First-principles data

| compound | symmetry | system | experimental value | method | remark | result |
|---|---|---|---|---|---|---|
| hexagonal molybdenum monophosphide | - | under +1.2% shear between [11-20] and [0001] | unstrained MoP (P-6m2): highest zone-centre phonon = 409 cm⁻¹ (single crystal, Raman at room temperature) | DFT-r2SCAN | without LO-TO splitting | highest phonon wavenumber at q = 0 (without LO–TO splitting) 416 cm^-1 |
| 2H-SiC | P63mc | -4.5% uniaxial strain along [0001] | unstrained SiC (2H, P63mc): band gap = 3.2 eV | mBEEF | - | computed Eg 2.73 eV |
| InGa3Al4P8 | R3m | - | - | MACE-MPA-0 (machine-learned potential) | - | K0 86 GPa |
| HfZrC2 | P4/mmm | - | - | DFT-PBEsol | - | K0 246 GPa |
| AsAt3 | R-3, No. 148 | P = 3 GPa | - | r2SCAN+D3(BJ) | - | lowest zone-center optical phonon frequency (negative if imaginary) 39.01 cm^-1 |
| ZnSiAs2 | R3m | - | - | optB88-vdW | - | lowest zone-center optical phonon frequency (negative if imaginary) 62.68 cm^-1 |
| Hf3Sr2O8 | C2/m, No. 12 | P = 1.5 GPa | - | DFT-r2SCAN | - | static dielectric constant 13.8 |
| AlInBSb3 | Cm, No. 8 | - | - | DFT-r2SCAN | doubtful: the result may have an error that comes from the set-up or the analysis | average Sb-site bond length (first coordination sphere) 2.494 Å |